First-principles data

| compound | space group | case | measured | theory | remark | result |
|---|---|---|---|---|---|---|
| tetragonal Al₄Te | P4₂/nmc | - | - | PET-OMat-S (machine-learned potential) | - | volume per atom 21.3 A^3/atom |
| rhombohedral SnCdTe₂ | R3m | +1.5% shear strain between [1-100] and [11-20] | - | HSE06@PBE | doubtful: the step to a band edge, which was taken from another method's bands, may not hold here | theoretical VBM–CBM gap 0.18 eV |
| TiSnS₄ | - | two-dimensional structure, +2% biaxial strain in its plane | - | PBE | - | mean nearest-neighbor separation 2.501 Å; vertical height h between the lowest and highest atoms 2.840 Å; min. Sn–1NN distance 2.566 Å; maximum first-shell bond length around tin 2.643 Å |
| rhombohedral AgCrS₂ | R3m | spins alternating (10-11) planes | - | PBEsol | - | theoretical VBM–CBM gap 0.63 eV |
| monoclinic MgHg₃Ge₂Se₈ | C2 | +0.8% biaxial strain in the (001) plane | - | PBE | - | maximum first-shell bond length around magnesium 2.630 Å; out-of-plane strain ε_⊥ for the (001) orientation -0.329 % |
| FeTi2S2Se2 | C2/m | - | - | PW91 | doubtful: it includes the strain energy of another functional's geometry | E_f -1.02 eV/atom |
| Sc3GaO6 | R3 | at 20 GPa | - | LDA | - | direction-averaged hole mass m_h (harmonic mean) 1.046 m0 |
| SnSeS | P3m1 | - | SnSeS (alloy, P-3m1): band gap = 1.59 eV (nanostructure, diffuse reflectance) | PBE | - | theoretical VBM–CBM gap 0.76 eV |
| monoclinic TaPt₂Te₆ | C2/m | - | - | LDA | - | electronic DOS in a window of about ±0.2 eV centered on the Fermi energy 0.516 states/eV per atom |
| InGaO3 | Cm | +1.5% biaxial strain in the (100) plane | - | PBE | - | electron effective mass 0.16 m0 |
| trigonal ordered Cd₀.₇₅Zn₀.₂₅Se | P3m1 | - | - | PBE0@PBE | - | theoretical smallest valence-to-conduction band gap at the same k-point 2.269 eV |
| trigonal SrGaGeH | P3m1 | -1% biaxial strain in the (10-10) plane | - | PBEsol | - | theoretical smallest valence-to-conduction band gap at the same k-point 0.352 eV |
| tetragonal Mn₂Co₃Ni₃ | P-4m2 | - | - | PET-OMat-S (machine-learned potential) | - | G_H 82.58 GPa; E_Hill 204.7 GPa; elastic stiffness c11 179.9 GPa; elastic stiffness c12 84.22 GPa; elastic stiffness c13 114.2 GPa; elastic stiffness c33 208.2 GPa |
| HfGeO4 | Cmmm | - | - | r2SCAN | doubtful: it includes the strain energy of another functional's geometry | E_f -2.80 eV/atom |
| scheelite-type KRuO₄ | - | +3% biaxial strain in the (110) plane | - | PBEsol | - | net magnetization 0.17 μB/atom |
| TiF₃ | - | two-dimensional structure, -2% biaxial strain in its plane | - | HSEsol | - | net magnetization 0.25 μB/atom |
| rocksalt CsCl | Fm-3m | - | CsCl (Pm-3m): band gap = 8.3 eV | GLLB-SC | - | theoretical smallest valence-to-conduction band gap at the same k-point 9.503 eV |
| MnAl3O6 | R3 | - | - | r2SCAN | - | net magnetization 0.40 μB/atom |
| rhombohedral ordered PbTe₀.₅S₀.₅ | R-3m | - | - | PBE | - | compression modulus 45 GPa |
| rhombohedral Ga₂CS | R3m | - | - | r2SCAN+D3(BJ) | - | volume per atom 16.1 A^3/atom |
| rhombohedral TiHfCSi | R3m | - | - | SevenNet-l3i5 (machine-learned potential) | - | lowest zone-centre optic mode frequency (negative when imaginary) 157.9 1/cm |
| AgFeNiAl | F-43m | - | - | PET-OMat-S (machine-learned potential) | without LO-TO splitting | highest phonon wavenumber at q = 0 (without LO–TO splitting) 264 1/cm |
| rhombohedral MgCdHfGeO₆ | R3 | - | - | PBE | - | direction-averaged hole mass m_h (harmonic mean) 2.124 m0 |
| monoclinic ordered In₀.₈Al₀.₂As | Cm | -1.5% uniaxial strain along [010] | - | WC | - | theoretical VBM–CBM gap 0.00 eV |
| 2H-SiC | P63mc | -1% biaxial strain in the (0001) plane | unstrained SiC (P63mc): volume = 10.34 Å³/atom (diffraction) | Tersoff (force field) | - | volume per atom 9.9 A^3/atom |
| monoclinic Eu₂SiO₄ | P2₁/c | - | a = 5.651 Å (X-ray diffraction by Felsche, on the paper's own axes) | PBE+U | - | unit-cell edge length a 5.758 Å; unit cell dimension b 7.172 Å; c lattice constant 11.10 Å; β (conventional cell) 117.6 ° |
| trigonal InBNP | P3m1 | - | - | PBE+D4 | - | elastic stiffness c44 47.73 GPa; Poisson's ratio (Hill) 0.259; polycrystalline P-wave velocity 6.739 km s⁻¹; transverse wave speed c_T in a polycrystalline solid 3.842 km s⁻¹; elastic-constant Debye temperature T_D 529.6 K |
| rhombohedral NaLiNb₂O₆ | R3 | +3% uniaxial strain along [0001] | - | WC | - | theoretical smallest valence-to-conduction band gap at the same k-point 3.316 eV |
| ZrTaNbN3 | Imm2 | +1% uniaxial strain along [100] | - | PBE | - | unit-cell edge length a 3.174 Å; unit cell dimension b 4.470 Å; c lattice constant 9.531 Å; crystallographic density D_x 9.997 g/cm³; mean nearest-neighbor separation 2.215 Å; min. Nb–1NN distance 2.235 Å |
| Pb3GeSe4 | - | sheet | - | LAK | doubtful: it includes the strain energy of another functional's geometry | E_f -0.25 eV/atom |
| ScInAl2N4 | I-4 | - | - | PET-OMAD-S (machine-learned potential) | - | compression modulus 164 GPa |
| Sn2PtS5Se | P3m1 | - | - | PBE+D3(BJ) | - | volume per atom 21.2 A^3/atom |